Simulation summary

Crystal & Space group & Case & Theory & Remark & Result & lab value \\
\hline
YNiGe & P6₃/mmc, #194 & - & PBEsol+DMFT & - & largest lasting moment of a d shell in the paramagnet 0.080 μB; largest instantaneous moment of a d shell 1.016 μB; mass enhancement of the quasiparticles 1.218 & - \\
C8H7BrO2 & P-1 & - & rVV10 & - & volume 10.4 Å³ per atom & volume = 10.70 Å³/atom (173 K, diffraction) \\
AgGaTe₂ & I4/mcm, #140 & - & LDA & - & density of states within about 0.2 eV of the Fermi level 0.199 states/eV per atom & - \\
NiAg₄Al₅ & P3m1, #156 & -1% (0001) biaxial strain & GGA-PBEsol & - & calculated band gap 0.00 eV & - \\
Sc₅RuPd₄ & P4/mmm, #123 & - & AM05 & - & volume 17.1 Å³ per atom & - \\
TiMnCo₄ & F4̄3m, #216 & +3% (001) biaxial strain & LDA & - & energy relative to the unstrained cell 17.98 meV/atom; mean in-plane stress, positive in tension 8.810 GPa & - \\
Al₃B₅N₅As₃ & P3m1, #156 & - & PET-OMAD-S (machine-learned potential) & - & formation energy -0.36 eV per atom & - \\
Cr₂Ru₃Rh₃Cd₄ & Pmmm, #47 & - & r²SCAN & doubtful & density of states within about 0.4 eV of the Fermi level 0.852 states/eV per atom; spin polarisation near the Fermi level 10.84 %; largest spin moment on one atom 1.942 μB & - \\
CdCo₃V₄O₁₂ & Im3̄, #204 & - & r²SCAN & doubtful: the cells may be in different spin or electronic states, so their differences needn't come from the stated change & density of states within about 0.4 eV of the Fermi level 0.520 states/eV per atom; spin polarisation near the Fermi level 69.43 % & - \\
WMo₂Se₆ & P6̄m2, #187 & -3% (0001) biaxial strain & HSE06+D3 & - & volume 19.7 Å³ per atom & - \\
Pb₄Hg₂Se₅Te & P3̄m1, #164 & - & vdW-DF3-opt2 & - & density of states within about 0.4 eV of the Fermi level 0.233 states/eV per atom & - \\
Na₃Ba₃Sb₂Bi & P6̄2m, #189 & shear strain of +3.6% between the [112̄0] and [0001] directions & BLYP & - & calculated smallest direct gap 0.702 eV & - \\